According to HSEsol, hexagonal SnNi (space group P6_3/mmc) (+0.75% uniaxial strain parallel to [0001]) has a softest optical mode frequency at q = 0 (negative if unstable) of 140.9 cm-1. Experimentally, SnO2 (rutile, P42/mnm) has a highest zone-centre phonon of 777 cm⁻¹ (single crystal, B2g mode). At the CAM-B3LYP level, SnO2 (space group Pbca) (remark: doubtful: this method may have relaxed the cell to another structure than the given one; without LO-TO splitting) shows an ω_max(Γ) of 750 cm-1. According to HSE, tetragonal CoWZrSi2 (space group I-4m2) ((110)-plane biaxial strain: -1.5%) has a net magnetic moment μ of 0.52 Bohr magnetons per atom. According to HSE, trigonal Zn2Pb2S3Te (space group P3m1) has a cell volume per atom of 28.9 A^3/atom. At the OFR2 level, Sn3Ge2Si3 (space group P3m1) (at 2 GPa) shows a density of states within about 0.2 eV of the Fermi energy of 0.164 states/eV per atom. At the r²SCAN level, hexagonal Ti5ZrO6 (space group P-62m) shows a volumetric mass density of 5.558 g/cm3, a mean NN distance of 2.060 Å, a unit cell dimension a of 5.028 Å, a c-axis length of 5.820 Å, an average bond length from Ti to its 3 closest atoms of 2.085 Å and an average bond length from Zr to its 3 closest atoms of 2.084 Å. According to HSE, BaRu2BP (space group I4mm) (remark: without LO-TO splitting) has an ω_max(Γ) of 532 cm-1. According to HISS, Nb4WMo3 (space group P4/mmm) has a density of states within about 0.2 eV of the Fermi energy of 0.595 states/eV per atom. According to r²SCAN, Ba3SrNb2O9 (space group P-3m1) (+1.2% biaxial strain in the (0001) plane) has an energy difference ΔE with respect to the unstrained lattice of 2.577 meV per atom and an average in-plane stress (tensile positive) of 2.206 GPa. At the BLYP level, NbWSi2C4 (space group P3m1) shows a density of states within about 0.2 eV of the Fermi energy of 0.442 states/eV per atom. According to r²SCAN, trigonal Al6P5Sb (space group P3m1) (remark: without LO-TO splitting) has an ω_max(Γ) of 474 cm-1. As measured, unstrained SiS2 (Ibam) has a volume of 24.96 Å³/atom (diffraction). At the PBEsol+D3(BJ) level, orthorhombic silicon disulfide (space group Ibam) (-0.75% uniaxial strain parallel to [010]) (remark: doubtful: it relaxed to a cell whose proportions differ from the given one's by over 8%) shows a cell volume per atom of 22.0 A^3/atom. At the GW (G₀W₀@r2SCAN) level, rhombohedral Al4ZnP4S (space group R3m) shows a calculated Eg^dir of 3.458 eV. At the r²SCAN level, tetragonal Al2VTa (space group P4/mmm) shows a volumetric mass density of 7.706 g/cm3, a mean NN distance of 2.746 Å, a unit cell dimension a of 2.751 Å, a c-axis length of 8.138 Å and an average distance from the Ta site to its 12 nearest neighbors of 2.841 Å. At the HSE level, rhombohedral TaHf2C2 (space group R-3m) shows a density of states within about 0.2 eV of the Fermi energy of 0.559 states/eV per atom. At the MACE-MPA-0 (machine-learned potential) level, orthorhombic NiIrLa (space group Imma) shows an arithmetic mean of the Voigt and Reuss shear moduli of 38.10 GPa, a VRH-averaged elastic modulus E of 104.5 GPa, a Poisson's ratio νH in the Hill approximation of 0.372, a polycrystalline longitudinal sound velocity of 3.943 km s⁻¹, a polycrystalline transverse sound velocity of 1.781 km s⁻¹ and a Debye temperature (elastic) of 228.3 K. At the PET-OMAD-S (machine-learned potential) level, tetragonal Al3InSb4 (space group I-42m) ((100)-plane biaxial strain: +1%) shows a cell volume per atom of 30.6 A^3/atom. At the r²SCAN level, Ca3MgAsSe2Cl (space group Immm) shows a cell volume per atom of 24.7 A^3/atom. At the GGA-PBEsol level, rhombohedral ZnMg6S2Se5 (space group R3m) (remark: without LO-TO splitting) shows an ω_max(Γ) of 386 cm-1. At the r2SCAN+SOC level, rhombohedral In4ZnP4S (space group R3m) shows a calculated band gap Eg of 0.95 eV. At the evGW@r2SCAN level, ScAlN2 (space group P3m1) (-2.25% uniaxial strain along [11-20], other dimensions held) shows a calculated band gap Eg of 4.94 eV. At the r2SCAN+D3(BJ)-ATM level, rhombohedral GaPtMg2O6 (space group R3) shows a calculated band gap Eg of 0.00 eV. According to PET-OMat-S (machine-learned potential), LiNbPtCd (space group F-43m) has a softest optical mode frequency at q = 0 (negative if unstable) of 154.8 cm-1. According to PET-OMat-S (machine-learned potential), NaLiBe2As2 (space group P-3m1) has a softest optical mode frequency at q = 0 (negative if unstable) of 70.90 cm-1.